DFT results

We ran r2SCAN+rVV10 on SbAsTe3 (C2/m) and found that its mass per unit volume is 6.12 g cm⁻³, its ΔE vs. competing phases is 16 meV atom⁻¹ and its cohesion energy is 2.73 eV/atom.

When TlAuS2 (P4/mbm) is calculated with HSE06, the calculated E_gap is 0.78 eV.

We ran PBEsol+DMFT at 600 K with a fixed double counting, paramagnetic on Ru3CoEr2Ge4 (P-4m2) (remark: 4f levels left out; 4f moments left out) and found that its DMFT bandgap E_g in the PM phase is 0.0 eV, its DMFT mass enhancement is 1.14, its DMFT electronic specific heat coefficient per formula unit is 13.6 mJ/(mol K²), its instantaneous on-site magnetic moment m_inst (DMFT) is 1.451 μB and its long-time local moment from DMFT is 0.10 μB.

When Al5Mn2Sc (I4/mmm) is calculated with r2SCAN, the net magnetic moment μ is 0.00 μ_B/atom.

When Sr(VO)2(PO4)2 (Fdd2) is measured, the volume is 11.50 Å³/atom (293 K, diffraction). We ran r2SCAN+U on Sr(VO)2(PO4)2 (Fdd2) and found that its V/N is 11.5 Å³ per atom.

We ran PBEsol+DMFT at 600 K with a fixed double counting, paramagnetic on Ni3MnGe2 (P2_1/m) (double counting: fixed, bands: pbesol, kelvin: 600) and found that its DMFT bandgap E_g in the PM phase is 0.0 eV, its largest screened local moment along one axis from paramagnetic DMFT is 3.14 μB and its max. local √⟨m_z²⟩ (DMFT) is 3.38 μB.

When AlK2H4F (P4/mmm) is calculated with r2SCAN, the mass per unit volume is 1.67 g cm⁻³, the ΔE vs. competing phases is 38 meV atom⁻¹ and the cohesion energy is 2.86 eV/atom.

When CdIn2F4 (I4/mmm) is calculated with HSE06, the calculated E_g (direct) is 2.25 eV.

Measurements on Mn3Pt (Pm-3m) find a bulk modulus of 111 GPa. We ran r2SCAN on Mn3Pt (P63/mmc) and found that its incompressibility is 120 GPa.

We ran HSE06+D3 on Cd2SeS (P-4m2) and found that its K_HSE06 is 61 GPa, its HSE06 shear modulus G is 16 GPa, its HSE06 Young's modulus is 44 GPa, its v_m is 1.958 km s⁻¹ and its G_min is 8.7 GPa.

We ran r2SCAN on tricopper silicide (P6_3/mmc) and found that its mass per unit volume is 7.80 g cm⁻³, its ΔE vs. competing phases is 24 meV atom⁻¹, its cohesion energy is 4.14 eV/atom and its D(E_F) is 0.25 per eV per atom.

We ran HSE06 on Ba(BF4)F (Pmn21) and found that its calculated E_gap is 10.01 eV.